First-principles data

formula; symmetry; case; theory; average volume per atom [Å³/atom]; measured
tribarium silicate; I4/mcm; -; SevenNet-0+D3(BJ) (machine-learned potential); 16.9; volume = 16.62 Å³/atom (diffraction)
ZrTiSi4; Amm2; -; DFT-PBEsol; 15.1; -
Au2HgScSi2; P-6m2; +4.5% biaxial strain in the (0001) plane; PET-OMAD-S (machine-learned potential); 18.3; -
ordered CdS0.5Se0.5; I41/amd; +1.5% biaxial strain in the (001) plane; DFT-HSE06; 22.0; -
MoPd4; I4/m; +2% biaxial strain in the (001) plane; DFT-PBEsol; 14.7; -
AlCuIrPt; Pmmm; -; DFT-PBEsol; 13.3; -
Sb4Se3; R-3m; at 2 GPa; PET-OMat-S+D3(BJ) (machine-learned potential); 26.1; -
cesium lead bromide; R-3c; -1.5% biaxial strain in the (0001) plane; MACE-MPA-0+D3(BJ) (machine-learned potential); 40.4; unstrained CsPbBr3 (Pnma): volume = 39.66 Å³/atom (293 K, diffraction)
TaZnAl2; I4/mmm; -; BEEF-vdW; 16.0; -
BeTe2Zn; I-42d; -; DFT-PBEsol; 24.8; -
H6NaRb2Rh; P-3m1; -; BLYP; 19.4; -
ordered ZrAsTe0.5Se0.5; Imm2; -; DFT (LDA); 20.7; -
HfZr2RuN4; I4/mmm; -; PET-OMat-S (machine-learned potential); 11.6; -
C4Ge3Pb; Pm; -; optB88-vdW; 15.8; -
chalcopyrite copper gallium diselenide; I-42d; +2.25% biaxial strain in the (110) plane; r2SCAN+D3(BJ); 22.1; unstrained CuGaSe2 (I-42d): volume = 21.76 Å³/atom (293 K, diffraction)
half-Heusler NbRhSn; -; -; PET-MAD-S 1.6+D3(BJ) (machine-learned potential); 19.3; volume = 19.21 Å³/atom (diffraction)